Calculations on Mg3P2 [No. 164] (-0.5% biaxial strain in the (0001) plane) with PET-OMat-S (machine-learned potential) yield an elastic strain energy of 0.447 meV atom⁻¹ and a mean in-plane stress (negative in compression) of -0.732 GPa. With GGA-PBEsol, we obtain for Ca4Bi2O [I4/mmm] (+1.5% uniaxial strain along [001]) a volume per atom of 26.0 Å3/atom. Calculations on Cd6SeTe5 [No. 8] with PET-MAD-S 1.6 (machine-learned potential) yield a ΔEf of -0.61 eV atom⁻¹. Calculations on GeTiCSn [No. 156] with PET-OMat-S (machine-learned potential) yield a C44 of 25.65 GPa. Calculations on LaTiNSe2 [No. 24] with MACE-MPA-0 (machine-learned potential) yield a B0 of 81 GPa. Calculations on 2H-PbI2 [No. 164] (-1.5% biaxial strain in the (0001) plane) with GW (G0W0@PBE) yield a computed energy gap of 3.10 eV. Experimentally, unstrained PbI2 (P-3m1) has a band gap of 2.55 eV. Calculations on Bi2ScAlO6 [No. 123] with GGA-PBE yield a ΔEf of -2.01 eV atom⁻¹. Calculations on Ta3VO10 [No. 8] with RPBE (remark: doubtful: it includes the strain energy of another functional's geometry) yield a ΔEf of -2.39 eV atom⁻¹. Calculations on HfZrSi2O8 [No. 119] (+1% uniaxial strain along [001]) with GGA-PBE yield a volume per atom of 11.2 Å3/atom. Calculations on double perovskite Ba2YNbO6 with GW (G0W0@PBE) yield a computed energy gap of 4.51 eV. As measured, it has a band gap of 3.8 eV (powder, diffuse reflectance). With LAK, we obtain for HfVO4 [Pmn21] (remark: doubtful: it includes the strain energy of another functional's geometry) a ΔEf of -3.28 eV atom⁻¹. Calculations on 2H-GaAs (+0.75% biaxial strain in the (0001) plane) with GFN1-xTB (tight binding) yield a frequency of the lowest Γ-point optical mode (negative values denote imaginary frequencies) of 47.23 cm-1.